DFT results

Within r2SCAN+rVV10, averaged at 300 K, monoclinic BaSnS₂ (space group P2₁/c) is found to have a mean hole effective mass mh* of 0.59 m₀.
orthorhombic bismuth chloride (space group Cmcm) was studied in HSE06 hybrid DFT, where its calculated energy band gap equals 3.77 eV.
Na2O2 (space group P42/mnm) was studied in r2SCAN, of the electrons alone, at long wavelengths, where its birefringence equals 0.058 and its refractive index n equals 1.474.
Experiment gives CsClO3 (R3m) a volume of 19.67 Å³/atom (298 K, diffraction). rhombohedral cesium chlorate (space group R3m) was studied in r2SCAN meta-GGA, where its V/N equals 19.6 Å³/atom.
Within r2SCAN meta-GGA, trigonal Sc₂WO₆ (space group P321) is found to have an ε(0) of 27.9.
orthorhombic KTlBi₂S₄ (space group Imma) was studied in r2SCAN+rVV10, where its conduction-band effective mass equals 0.19 m₀.
Within HSE06 hybrid DFT, orthorhombic Nd₂TiO₅ (space group Pnma) (remark: 4f levels left out) is found to have a calculated energy band gap of 5.18 eV.
Within r2SCAN meta-GGA, MnGeP2 (space group I-42d) is found to have a conduction-band effective mass of 0.75 m₀.